Calculated properties

DFT (PBE) gives the B(i)^{0} defect in CoFeNi [Imm2, orthorhombic] (supercell size: 27 atoms, reference: pure elements) (remark: doubtful: it includes the strain energy of another functional's geometry) an E_form of 1.33 eV.
DFT (r2SCAN) gives B6P [R-3m, rhombohedral] an average volume per atom of 8.7 Å3/atom.
When CeO2 (Fm-3m) is measured, the ionisation energy is 7.7 eV (film, (111) face, photoelectron spectroscopy). TPSS gives a cubic CeO2(111) slab (6.3 Å thin film) a VBM depth below vacuum of 6.23 eV.
In experiments on O2Sn (P42/mnm), the ionisation energy is 7.9 eV (valence band maximum relative to vacuum). DFT (PBE) gives an alpha-PbO2-type O2Sn(010) slab [Pbcn, orthorhombic] (8.7 Å thin film) a VBM depth below vacuum of 7.26 eV.
In experiments on GaTe0.5Se0.5 (alloy, monoclinic, C2/m), the band gap is 1.8 eV (nanostructure, photoluminescence). HSE06@PBE gives ordered GaTe0.5Se0.5 [R3m, rhombohedral] a calculated electronic band gap of 0.74 eV.
DFT (LDA) predicts that a 2D form of Bi2GeTe4 [R3m, rhombohedral] (2-layer slab) has an energy of cleavage of 0.37 J/m2.
DFT (r2SCAN) predicts that the Zn(In) defect in chalcopyrite CuInSe2 [I-42d, tetragonal] (substituted fraction x = 1/8) has a substitution energy of 0.10 eV.
revPBE gives an AgCuInSn(11-20) slab [P3m1, trigonal] (6.4 Å thin film) (remark: doubtful: it includes the strain energy of another functional's geometry) a specific surface energy of 0.44 J/m2.
DFT (PBE) gives a neutral Sc vacancy (site 3 of 3) in Sc3InAlN5 [R3m] (30-atom cell, from the pure elements) an E_form of 8.79 eV.
DFT (LDA) predicts that the Va(Se)^{0} defect in rhombohedral NiSe (30-atom host supercell, Se-rich regime) (remark: doubtful: it includes the strain energy of another functional's geometry) has an E_form of 2.88 eV.
MACE-MPA-0 (machine-learned potential) gives Al3GaO6 [Cm] a ΔEf of -2.86 eV atom⁻¹.
PBE0@PBE predicts that an ordered CdSe0.5Te0.5(11-20) slab [P3m1, trigonal] (8.9 Å thin film) has a VBM depth below vacuum of 6.44 eV.
DFT (PBEsol) predicts that GeSi3Sn2 [Imm2, orthorhombic] (remark: doubtful) has a density of states within about 0.2 eV of the Fermi energy of 0.071 states/eV per atom.
DFT (PBEsol) predicts that WC-type MoN [P-6m2, hexagonal] has a density of states within about 0.2 eV of the Fermi energy of 0.555 states/eV per atom and a mean magnitude of the group velocity on the Fermi surface of 6.180 10⁵ m/s.
In experiments on undoped AlN (zincblende, F-43m), the band gap is 5.34 eV. HSE06@PBE gives the N(i)^{0} defect in 3C-AlN (54-atom supercell) (remark: doubtful) a calculated largest energy gap near the Fermi level of 2.391 eV.
DFT (r2SCAN) gives an AuI3Rb(100) slab [C2/m, monoclinic] (11.7 Å thin film) a VBM depth below vacuum of 5.38 eV.
optB88-vdW predicts that a 2D form of Hf3SSe5 [R3, rhombohedral] (2-layer slab) has an orientationally averaged effective hole mass (harmonic average) of 0.208 mₑ.
DFT (PBEsol) gives the Zn(Li) defect in AgCl6LiTc [R3, rhombohedral] (substituted fraction x = 1/4) (remark: doubtful) a density of states within about 0.4 eV of the Fermi energy of 0.805 states/eV per atom.
DFT (r2SCAN) predicts that the Bi(Se) defect (site 2 of 3) in Cr2O2Se2Zn [Cm, monoclinic] (substituted fraction x = 1/8) has a M_tot per cell of 23 Bohr magnetons and a maximum spin magnetic moment on a single atom of 2.573 Bohr magnetons.
r²SCAN+SOC gives the In(Cd) defect (site 2 of 2) in Cd2MgO6Zn3 [Cm, monoclinic] (substituted fraction x = 1/6) (remark: doubtful: it includes the strain energy of another functional's geometry) a substitution energy of -0.66 eV.
PET-MAD-S 1.6 (machine-learned potential) gives the (100) surface of Lu4S5O [C2] (19.6 Å film) a specific surface energy of 0.74 J/m2.
DFT (PBE) predicts that Cu4Pt [Immm, orthorhombic] has a ΔEf of -0.08 eV atom⁻¹.
DFT (PBEsol) gives the (100) surface of MnP-type FeP [Pnma] (10.2 Å film) (remark: not the ground state) a density of states within about 0.2 eV of the Fermi energy of 0.728 states/eV per atom, a spin polarisation near the Fermi level of -23.50 % and a maximum spin magnetic moment on a single atom of 1.117 Bohr magnetons.
HSE06@PBE gives a MgPbSSe(11-20) slab [R3m, rhombohedral] (6.1 Å thin film) a calculated electronic band gap of 1.40 eV.